First-principles data

GGA-PBEsol predicts that TiMoN2 (space group P-6m2) (remark: without LO-TO splitting) has a maximum zone-center phonon frequency (no LO-TO splitting) of 604 1/cm.
GGA-PBE predicts that a nanosheet of ClOTi (biaxial in-plane strain ε = -2.4%) has a work function Φ of 5.1 eV.
GW (G0W0 from PBE) predicts that trigonal N2SiZn (space group P3m1, no. 156) has a computed E_g of 1.8 eV.
GGA-PBEsol gives spinel MnSc2Se4 (under uniaxial strain of -4.5% in the [001] direction) a magnetic moment per atom of 0.7 μB per atom. Experiment gives unstrained MnSc2Se4 (Fd-3m) a saturation moment per atom of 0.6786 μB (single crystal, in a saturating field, 0.5 K, pulsed-field magnetization to 23 T).
GGA-PBE predicts that tetragonal Al2AsP (space group P-4m2, no. 115) has a computed E_g of 1.2 eV.
GGA-PBEsol gives L10 FeNi (space group P4/mmm, no. 123) a minimum optical phonon frequency ω_min at the Γ point (imaginary modes negative) of 214.2 1/cm.
GGA-PBEsol gives B2 RuTa (space group Pm-3m, no. 221) a density of states within about 0.2 eV of the Fermi energy of 1.523 states/eV per atom and a mean carrier speed at the Fermi energy of 3.081 10⁵ m/s.
GGA-PBEsol gives Ge3Si (space group P3m1) (+2.4% uniaxial strain along [1-100]) a strain averaged over the two transverse directions of -0.451 %.
r2SCAN meta-GGA gives ScGaN2 (space group R-3m) an average volume per atom of 10 Å^3/atom.
GGA-PBEsol gives orthorhombic O6Si2Sn (space group C222, no. 21) (external pressure of 3 GPa) an effective mass of electrons of 0.63 mₑ.
MACE-MPA-0 (machine-learned potential) predicts that a nanosheet of AlAuSe2 (biaxial in-plane strain ε = +3%) (remark: doubtful: it relaxed to a cell whose proportions differ from the given one's by over 8%) has a minimum optical phonon frequency ω_min at the Γ point (imaginary modes negative) of 24.68 1/cm.
HSE06@PBE gives monoclinic GeN2OSi (space group Cm, no. 8) (under uniaxial strain of +2.4% in the [001] direction) a computed smallest valence-to-conduction band gap at the same k-point of 4.985 eV.
GGA-PBE predicts that orthorhombic BaO3Ti (space group Amm2, no. 38) has an average volume per atom of 14 Å^3/atom. Measurements on it find a volume of 12.85 Å³/atom (diffraction).
DFT-LDA predicts that rhombohedral AsBiClCu (space group R3m, no. 160) (external pressure of 3 GPa) has a computed E_g of 0.4 eV.
DFT-LDA gives B2 MgTm a density of states within about 0.2 eV of the Fermi energy of 5.470 states/eV per atom, a mean carrier speed at the Fermi energy of 0.653 10⁵ m/s, a near-E_F spin polarization of -85.11 % and a largest atomic spin magnetic moment of 1.205 μB.
PET-OMat-S (machine-learned potential) predicts that orthorhombic Ge3Si7Sn4 (space group Imm2, no. 44) (remark: without LO-TO splitting) has a maximum zone-center phonon frequency (no LO-TO splitting) of 430 1/cm.